Computed values

With r2SCAN, we obtain for CuGa₂AsSe₂ [I-4m2, #119] a calculated bandgap of 0.19 eV.

With HSE06, we obtain for K2SnSe3 [P-1] a calculated bandgap of 2.60 eV.

With HSE06+D3, we obtain for LaV3O9 [P21/m] a calculated bandgap of 4.35 eV.

With HSE06, we obtain for wurtzite-kesterite Ag₂ZnSiS₄ a calculated bandgap of 2.96 eV. Measurements on it find an optical gap of 3.28 eV (at an unstated temperature, by diffuse reflectance spectroscopy).

Calculations on Cu2Al2SeS3 [C2] with HSE06 yield a calculated bandgap of 2.85 eV.

With HSE06, we obtain for corundum-type Mg₄Nb₂O₉ a calculated bandgap of 5.28 eV.

Calculations on Ca₂NiIrI [P-6m2, #187] with HSE06 yield a calculated bandgap of 0.00 eV.

With r²SCAN+rVV10, we obtain for Cs₄V₂O₇ [C2/m, #12] a calculated bandgap of 3.95 eV.